Compound & Space group & Case & Method & Remark & Result & lab value \\
\hline
L21-Ni2TiAl & - & - & r2SCAN & - & volume 12.5 Å^3/atom & - \\
cubic perovskite TlMnCl3 & Pm-3m & - & PBEsol & - & length of lattice vector a 4.911 angstrom & a = 5.025 Å (G0, cubic perovskite, 297 K) \\
K2Mo2O7 & P-1 & - & PBEsol & of the electrons alone, at long wavelengths & RI 1.83; Δn 0.248 & - \\
Nd2Te3 & Pnma & - & PBEsol & - & formation energy -1.47 eV atom⁻¹ & Nd2Te3 (phase not stated): formation enthalpy = -190 kcal/mol (298 K) \\
cooperite (PtS) & - & geometry: r2SCAN & evGW0 & - & theoretical E_gap 1.54 eV & band gap = 1.4 eV (powder, diffuse reflectance) \\
Na2SO3 & P-3 & - & r2SCAN+D4 & - & length of lattice vector a 5.433 angstrom; c-axis length 6.011 angstrom & a = 5.44, c = 6.13 Å (G3_2) \\
Li2SO4·H2O & P2_1 & geometry: r2SCAN & G0W0 from PBE & - & theoretical E_gap 9.48 eV & - \\
KSb5S8 & Pc & - & LAK & it relaxed far from the starting structure & volume 29.1 Å^3/atom & - \\
SbF3 & Ama2 & - & HSE06 & - & volume 17.9 Å^3/atom & volume = 16.76 Å³/atom (diffraction) \\
Cs3As & P63cm & - & r2SCAN+D4 & - & formation energy -0.41 eV atom⁻¹ & - \\
ZnBr2 & I4_1/acd & - & r2SCANh & - & theoretical E_gap 4.69 eV & - \\
Ti4Ni2O & Fd-3m & - & vdW-DF-cx & - & spin magnetic moment of Ti 0.06 μ_B; spin magnetic moment of Ni 0.04 μ_B & - \\